- mercury impurity in a 800-nanometer Ga13In23N36 film doped to a level of 4 × 10¹⁷ per cubic centimeter: VASP (PBE+U) log10 of the SRH recombination lifetime -9.52 s, voltage at open circuit 0.830 V, solar-to-electric conversion efficiency 5.81 %, common logarithm of the dark current -9.84 A/cm²
- cubic YOF in F-43m: r²SCAN V/N 13.0 Å³ per atom; vs measured: YOF (R-3m): volume 13.10 Å³/atom (diffraction)
- Ba5W2O11 in C2/m, H interstitial: r2SCAN+rVV10, against HSE06's band edges Hi donor level below the CBM 1.24 eV, defect acceptor level above the valence band edge 2.99 eV, deepest defect energy level (above the VBM or below the CBM, whichever is closer) 1.24 eV
- WS2: monolayer WS2 with 4 O added and 1 S removed, structure 3b74d7: our DFT code (PBEsol) energy difference ΔE with respect to the starting configuration -2.60 eV
- LiMgPd in Pbam: r²SCAN crystal density 4.80 g/cm³, formation energy with respect to competing phases 6 meV/atom, cohesive energy 2.94 eV atom⁻¹, density of states at the Fermi energy 0.30 per eV per atom
- GdMg3 in Fm-3m: r²SCAN V/N 24.7 Å³ per atom; vs measured: volume 24.41 Å³/atom (diffraction)
- Rb2ScInO4 in P-3m1: r²SCAN V/N 15.1 Å³ per atom
- ThSi (001) surface in Cmcm: GGA-PBE work function Φ 2.94 eV